Computed values

In experiments on As2Te3 (C2/m), the formation enthalpy is -37.7 kJ/mol (monoclinic, 298.15 K). HSE06+D3 gives alpha-As2Te3 (C2/m) a ΔH_f of 0.0 eV/atom.

Experiment gives NiTa2O6 (P42/mnm) a = 4.722, c = 9.15 Å (tri-rutile, powder, diffraction). optB88-vdW predicts that trirutile NiTa2O6 has a length of lattice vector a of 4.758 angstrom and a c-axis length of 9.121 angstrom.

r2SCANh predicts that Cu3N (Pm-3m) has a highest Γ phonon frequency (with NAC) of 687 cm^-1 and a zone-centre longitudinal optic mode frequency of 687 cm^-1.

vdW-DF2 predicts that Y5Pb3 (P63/mcm) has a mean atomic volume of 31 Å^3/atom.

Measurements on LaCu2 (P6/mmm) find a = 4.345, c = 3.819 Å (diffraction). DFT (PBE) predicts that LaCu2 (P6/mmm) has a length of lattice vector a of 4.343 angstrom and a c-axis length of 3.855 angstrom.

B3LYP predicts that garnet-type Co3Al2Si3O12 has a Co spin magnetic moment m_s of 2.67 μ_B.

In experiments on ZnFe2O4 (Fd-3m), the band gap is 1.9 eV (spinel). CAM-B3LYP gives spinel ZnFe2O4 (Fd-3m) (r2SCAN+U relaxed structure) a calculated band gap of 5.9 eV.

As measured, YbS (Fm-3m) has a zone-centre LO phonon of 272 cm⁻¹ (IR). AM05 gives rock salt YbS (Fm-3m) (remark: the same as its TO mode, since it is a metal in this method) a zone-centre longitudinal optic mode frequency of 237 cm^-1.

revTPSS predicts that MoI2 (Cmce) (remark: it relaxed far from the starting structure) has a Mo spin magnetic moment m_s of 0.00 μ_B.

r2SCAN-L predicts that Cs3Sb2I9 (P-3m1) has a ΔH_f of -1.0 eV/atom.

Experimentally, V2CAs (P63/mmc) has a Debye temperature of 444 K (211 MAX phase, calorimetric). HSE06+D3 gives V2CAs (P63/mmc) a Debye temperature of 714 K.

rev-vdW-DF2 gives PrB6 (Pm-3m) a ΔH_f of -0.5 eV/atom.